hexagonal-diamond Ge (P63/mmc), -1.2% isotropic strain within the (0001) plane
functional: PET-MAD-S 1.6 (machine-learned potential)
lowest optical phonon at the zone centre (negative if imaginary): 62.59 cm⁻¹

2H-SnS2 (P-3m1), +0.8% isotropic strain within the (0001) plane
functional: PBE+D3(BJ)
lowest optical phonon at the zone centre (negative if imaginary): 196.8 cm⁻¹
mean electronic relative permittivity: 8.190
measured: unstrained SnS2 (P-3m1): electronic permittivity 5.7 (along c)

hexagonal La2O3 (P-3m1)
functional: DFT-PBEsol
lowest optical phonon at the zone centre (negative if imaginary): 103.9 cm⁻¹
mean electronic relative permittivity: 4.873
long-wavelength refractive index (mean over directions): 2.207
birefringence (extraordinary less ordinary index): -0.016
measured: electronic permittivity 4 (refractive index squared), refractive index 2

MgZn3O4 (I-42m)
functional: DFT-PBE
lowest optical phonon at the zone centre (negative if imaginary): 134.7 cm⁻¹

SnO, freestanding sheet, strained +1% along both in-plane axes
functional: vdW-DF-cx
lowest optical phonon at the zone centre (negative if imaginary): 94.02 cm⁻¹

SbI3, freestanding sheet, strained +1.6% along both in-plane axes
functional: DFT (LDA)
lowest optical phonon at the zone centre (negative if imaginary): 26.60 cm⁻¹

Se (P3121), at 1.5 GPa
functional: PBE+D4
lowest optical phonon at the zone centre (negative if imaginary): 135.3 cm⁻¹

ordered Ge0.5Si2.5N4 (Pm), -2.4% isotropic strain within the (100) plane
functional: DFT-PBEsol
lowest optical phonon at the zone centre (negative if imaginary): 146.6 cm⁻¹
mean electronic relative permittivity: 4.406
long-wavelength refractive index (mean over directions): 2.099

HfZr2GeS8 (Pmm2)
functional: MACE-MPA-0 (machine-learned potential)
remark: doubtful: it relaxed to a cell whose proportions differ from the given one's by over 8%
lowest optical phonon at the zone centre (negative if imaginary): -63.54 cm⁻¹

KTlTe (Pnma)
functional: DFT-PBEsol
lowest optical phonon at the zone centre (negative if imaginary): 13.21 cm⁻¹

HfSeS (P-3m1)
functional: PET-MAD-S 1.6+D3(BJ) (machine-learned potential)
lowest optical phonon at the zone centre (negative if imaginary): 15.51 cm⁻¹

AuAlSe2, freestanding sheet, strained +3% along both in-plane axes
functional: MACE-MPA-0 (machine-learned potential)
remark: doubtful: it relaxed to a cell whose proportions differ from the given one's by over 8%
lowest optical phonon at the zone centre (negative if imaginary): 24.68 cm⁻¹

RePdAgIn (F-43m)
functional: MACE-MPA-0 (machine-learned potential)
lowest optical phonon at the zone centre (negative if imaginary): 79.31 cm⁻¹

YAlO3 (Imma)
functional: SevenNet-0 (machine-learned potential)
lowest optical phonon at the zone centre (negative if imaginary): 105.8 cm⁻¹

WSeTe, freestanding sheet, strained +2% along both in-plane axes
functional: rev-vdW-DF2
lowest optical phonon at the zone centre (negative if imaginary): 134.0 cm⁻¹

ordered Zn0.5Hg0.5S (P4/mmm)
functional: DFT-PBE
lowest optical phonon at the zone centre (negative if imaginary): -99.02 cm⁻¹

Hf5ZrN6 (P-6m2)
functional: MACE-MPA-0 (machine-learned potential)
lowest optical phonon at the zone centre (negative if imaginary): 60.34 cm⁻¹

MgAlB2C2 (Pmm2)
functional: PET-OMat-S (machine-learned potential)
lowest optical phonon at the zone centre (negative if imaginary): -82.37 cm⁻¹

Sb2Se2Te (R-3m), under biaxial strain of +3% in the (0001) plane, other dimensions fixed
functional: PET-OMat-S+D3(BJ) (machine-learned potential)
lowest optical phonon at the zone centre (negative if imaginary): 54.94 cm⁻¹

Cs4Au6S5 (P31m), +1% [0001] uniaxial strain
functional: DFT (r2SCAN)
lowest optical phonon at the zone centre (negative if imaginary): 23.84 cm⁻¹
mean electronic relative permittivity: 4.122
long-wavelength refractive index (mean over directions): 2.030
birefringence (extraordinary less ordinary index): -0.251

ordered Ge0.625Si0.375 (P3m1), -2.4% [0001] uniaxial strain
functional: PET-OMat-S (machine-learned potential)
lowest optical phonon at the zone centre (negative if imaginary): 53.05 cm⁻¹

InBN2 (P3m1)
functional: AM05
lowest optical phonon at the zone centre (negative if imaginary): 184.7 cm⁻¹

VCoSi (F-43m), +3% uniaxial strain along [001], other dimensions held
functional: DFT-PBE
lowest optical phonon at the zone centre (negative if imaginary): 265.7 cm⁻¹

LiCaSb (P4/nmm)
functional: DFT-PBEsol
lowest optical phonon at the zone centre (negative if imaginary): 78.26 cm⁻¹